crystal, space group, case, lab value, method, result
Cd6S5Se, "P31m, #157", -, -, PET-OMat-S (machine-learned potential), shear modulus (VRH average) 16.80 GPa; Young's modulus E in the Hill approximation 45.45 GPa; C11 74.77 GPa; C12 42.83 GPa; C13 35.88 GPa; C33 83.17 GPa
ZnSe, P63mc, -, "ZnSe (cubic, F-43m): band gap 2.67 eV (300 K)", SCAN+rVV10, calculated E_gap 1.67 eV
Pb2SnZnSe4, "Pm, #6", -, -, r²SCAN, calculated lowest direct bandgap 0.833 eV
SrPdAl, "P-62m, #189", -, -, PBEsol, K0 65 GPa
BaAg2IrF8, "P2/m, #10", "+4.5% equibiaxial strain in (100), other strain components zero", -, HSE06, largest on-site spin moment 0.807 μ_B
Nb2MoSe4Te2, P3m1, -, -, rVV10, atomic volume 24.8 Å³ per atom
Pt7In3, "C2/m, #12", under 10 GPa pressure, -, r²SCAN, "near-Fermi-level density of states (DOS, window half-width ≈ 0.2 eV) 0.501 states/eV per atom"
FeTlO3, "R-3, #148", -, FeTlO3 (Pnma): volume 11.28 Å³/atom (diffraction), r²SCAN, atomic volume 15.0 Å³ per atom
LiLu2FeO6, "R-3, #148", 120° spin spiral, -, HSE06, largest on-site spin moment 2.644 μ_B; relative energy ΔE (FM start = 0) -0.955 meV per Fe atom
SnS, "P-6m2, #187", -, SnS (Pnma): volume 24.54 Å³/atom (diffraction), r²SCAN, atomic volume 24.5 Å³ per atom
Y2Zr6SO, "Fm-3m, #225", -, -, SevenNet-0 (machine-learned potential), ΔHf -0.70 eV atom⁻¹
CuIn2AsSe2, "I-4m2, #119", -, -, LDA, C44 33.47 GPa; polycrystalline Poisson's ratio ν (Hill average) 0.330; longitudinal acoustic velocity (polycrystalline average) 4.096 km s⁻¹; transverse acoustic velocity vT in polycrystalline form 2.065 km s⁻¹; Debye temperature from elastic wave velocities 235.8 K
SiSe2, "P-3m1, #164", uniaxial strain ε = -2% along [11-20], unstrained SiSe2 (Ibam): volume 28.28 Å³/atom (diffraction), r2SCAN+D3(BJ), atomic volume 21.2 Å³ per atom
TiRhCoCu, "Pmmm, #47", -, -, PBEsol, atomic volume 12.4 Å³ per atom
RhNi6Au, "P4/mmm, #123", -, -, PBEsol, mass per unit volume 11.57 g/cm³; average nearest-neighbor distance ⟨dNN⟩ 2.516 Å; a 3.598 Å; cell parameter along the c axis 7.225 Å; average distance from the Au site to its 12 nearest neighbors 2.577 Å
NiCoGe, "I4mm, #107", -, -, PBEsol, avg. Fermi velocity vF 2.574 10⁵ m/s; spin polarization near the Fermi level -14.21 %; magnetocrystalline anisotropy per atom (positive favours an easy axis over an easy plane) -0.018 meV per atom; MAE density (easy axis if positive) -0.257 MJ/m³; local orbital moment on the most magnetic species 0.008 μ_B